DFT results

LuGaSn2 [P4/nmm, #129]; HSE06; cell volume per atom: 23.1 Å³ per atom
AgCd2InSe4 [Cm]; HSE06; cell volume per atom: 28.7 Å³ per atom
Si2CN4 [Aea2], -1% uniaxial strain along [010]; r2SCAN+rVV10; cell volume per atom: 13.0 Å³ per atom
Cs2ScCl5 [P4/mmm, #123]; MS0; cell volume per atom: 36.5 Å³ per atom
Cs2CaSnO4 [P1, #1]; SevenNet-l3i5 (machine-learned potential); cell volume per atom: 18.2 Å³ per atom
Tl2CuCl2Br2 [I4/mmm, #139], +1% (110) biaxial strain; GGA-PBEsol; cell volume per atom: 26.4 Å³ per atom
TaMoC2 [P-6m2, #187]; HSE06; cell volume per atom: 10.7 Å³ per atom
PbZrF6 [Cmme]; SevenNet-0+D3(BJ) (machine-learned potential); cell volume per atom: 14.5 Å³ per atom
RhAuCu4 [Pmmm, #47]; vdW-DF3-opt1; cell volume per atom: 12.9 Å³ per atom
isoferroplatinum (FePt3), -1.6% (001) biaxial strain; SCAN+rVV10 (remark: not the ground state); cell volume per atom: 13.9 Å³ per atom; vs expt.: unstrained FePt3 (Pm-3m): volume = 14.42 Å³/atom (diffraction)
CoCu2Al4 [C2/m, #12], +1% (001) biaxial strain; HISS; cell volume per atom: 13.4 Å³ per atom
BaCu2O3 [Cmmm, #65]; MACE-MPA-0 (machine-learned potential); cell volume per atom: 15.5 Å³ per atom
Sr2SO [Pmma, #51]; MACE-MPA-0 (machine-learned potential); cell volume per atom: 22.5 Å³ per atom
La6BiSe8 [Fm-3m]; GGA-PBEsol; cell volume per atom: 28.9 Å³ per atom
Sn6Al2PN [C2/m, #12]; HSE06; cell volume per atom: 21.9 Å³ per atom
Hf8NiAu3 [P4/mmm, #123]; PET-OMat-S (machine-learned potential); cell volume per atom: 19.9 Å³ per atom